| crystal | symmetry | case | observed | method | remark | result |
|---|---|---|---|---|---|---|
| triclinic Ca₂Sb₃AsP₂ | P1, No. 1 | - | - | hybrid DFT (HSE06) | doubtful: the result may have an error that comes from the set-up or the analysis | mean distance from the Ca site to its first shell of neighbours 3.487 Å |
| tetragonal MgCu₂GeSe₄ | I-4, No. 82 | - | - | DFT (PBEsol) | - | volume 22.2 Å³/atom |
| tetragonal Hg₃CdTe₄ | I-42m, No. 121 | biaxially strained by +2% in the (100) plane | - | hybrid DFT (HSE06) | - | calculated smallest direct gap 0.156 eV; energy relative to the unstrained cell 4.271 meV/atom; mean in-plane stress, positive in tension 0.886 GPa |
| tetragonal CoKC₄O₄ | I-4, No. 82 | - | CoKC4O4 (C2/c): volume = 17.84 Å³/atom (diffraction) | PET-OMat-S (machine-learned potential) | - | volume 18.0 Å³/atom |
| WC-type MoP | - | biaxially strained by +2% in the (11-20) plane | - | DFT (PBEsol) | - | density of states within about 0.2 eV of the Fermi level 0.397 states/eV per atom; mean Fermi velocity 6.150 10⁵ m/s; energy relative to the unstrained cell 16.53 meV/atom; mean in-plane stress, positive in tension 9.278 GPa |
| cubic Au₇LaO₁₂ | Im-3, No. 204 | - | - | DFT (LDA) | - | density of states within about 0.4 eV of the Fermi level 0.308 states/eV per atom |
| trigonal TiHf₂S₅Se | P3m1, No. 156 | - | - | rev-vdW-DF2 | - | volume 21.4 Å³/atom |
| tetragonal HgAt₂ | I-42d, No. 122 | - | - | DFT (LDA) | - | electron effective mass 0.09 m_e |
| hexagonal VTaGe | P-62m, No. 189 | - | - | DFT (PBEsol) | - | formation energy -0.39 eV/atom |
| Ca2Pd3O5 | Cmmm | at 15 GPa | - | DFT (r2SCAN) | doubtful | density of states within about 0.2 eV of the Fermi level 0.385 states/eV per atom |
| NiAs-type TiSe | P63/mmc | - | volume = 17.06 Å³/atom (diffraction) | BEEF-vdW | - | volume 17.4 Å³/atom |
| monoclinic Sn₂PtLa | P2₁/m, No. 11 | - | - | SevenNet-0 (machine-learned potential) | without LO-TO splitting | highest zone-center phonon 184 cm-1 |
| TaFe2B4 | Immm | - | - | MS-B86bl | - | magnetic moment 0.30 μB/atom |
| Ta5Ru | Cmmm | +3% shear strain between [010] and [100] | - | DFT (PBEsol) | - | density of states within about 0.2 eV of the Fermi level 0.741 states/eV per atom; energy relative to the unstrained cell 3.449 meV/atom; shear stress 2.303 GPa |
| La4SbS7 | P-4m2 | on the lattice of La4AsS7 | - | HISS | - | calculated band gap 0.00 eV |
| hexagonal Ir₃Fe | P6₃/mmc, No. 194 | in the WIr₃ lattice | - | DFT (LDA) | - | density of states within about 0.2 eV of the Fermi level 1.381 states/eV per atom; spin polarisation near the Fermi level 45.04 %; largest spin moment on one atom 2.378 μB |